{"formula": "O₃SnTl₂", "sg": "Pnma", "xc": "r²SCAN", "crystallographic density Dx [g/cm3]": 9.10, "energy above the lowest-energy combination of other phases [meV atom⁻¹]": -27, "E_coh per atom [eV per atom]": 3.95}
{"formula": "alpha-Bi₂O₃", "xc": "HSEsol", "calculated lowest direct bandgap [eV]": 3.55, "calculated Eg (with SOC) [eV]": 3.07, "crystallographic density Dx [g/cm3]": 9.56, "energy above the lowest-energy combination of other phases [meV atom⁻¹]": -47, "measured": "band gap = 2.8 eV (α, monoclinic), density = 9.39 g/cm³ (α); Bi2O3 (β, tetragonal, P-421c): band gap = 2.58 eV"}
{"formula": "BeCu₂S₄Sn", "sg": "I-4", "case": "temperature: 600, bands: hse06, carriers: holes, doping: 19", "xc": "phonons at Γ and the response to a field (r2SCAN)", "AMSET input static dielectric constant ε0": 10.8, "effective polar phonon frequency in energy units [meV]": 39}
{"formula": "LaMo₅O₈", "sg": "P2₁/c", "xc": "GGA-PBEsol", "E_form [eV per atom]": -2.14}
{"formula": "F₇HgNa₃", "sg": "Cm", "xc": "r²SCAN", "bulk modulus [GPa]": 39}
{"formula": "orthorhombic CaGeO₃ perovskite", "xc": "r2SCAN+rVV10", "bulk modulus [GPa]": 204, "measured": "bulk modulus = 198 GPa (orthorhombic GdFeO3-type perovskite, ceramic, ultrasonic measurement)"}
{"formula": "Pd5ZnS", "sg": "P4/mmm", "xc": "r²SCAN", "Fermi velocity (RMS average) [10⁵ m/s]": 3.83, "a-axis plasma energy ħω_p [eV]": 2.64, "intraband plasma frequency for b-axis polarisation [eV]": 2.64, "ħω_p,c [eV]": 3.27}
{"formula": "Fe₄O₉Ti₂", "sg": "Cc", "xc": "r2SCAN+U, with HSE06's ε∞", "highest phonon frequency at Γ with the non-analytical term correction [cm^-1]": 762, "largest principal refractive index": 2.54}
{"formula": "K₃O₈V₃", "sg": "P-3m1", "case": "gap: HSE06, wavelength: 589, thickness: 500", "xc": "r2SCAN+U with independent particles and HSE06's gap, at 589 nm", "sub-direct-gap refractive index n(589 nm)": 2.03, "double refraction at 589 nm (if that is longer than the direct-gap wavelength)": 0.008}
{"formula": "CaSc2S4", "sg": "Pnma", "case": "(100) surface", "xc": "r²SCAN", "ionization energy [eV]": 5.43}
{"formula": "CaO₄Sr₃", "sg": "Cmmm", "xc": "HSE", "calculated VBM–CBM gap [eV]": 4.80}
{"formula": "luzonite-type Ga₃InP₄", "sg": "P-43m", "xc": "r²SCAN", "net magnetization [Bohr magnetons per atom]": 0.00}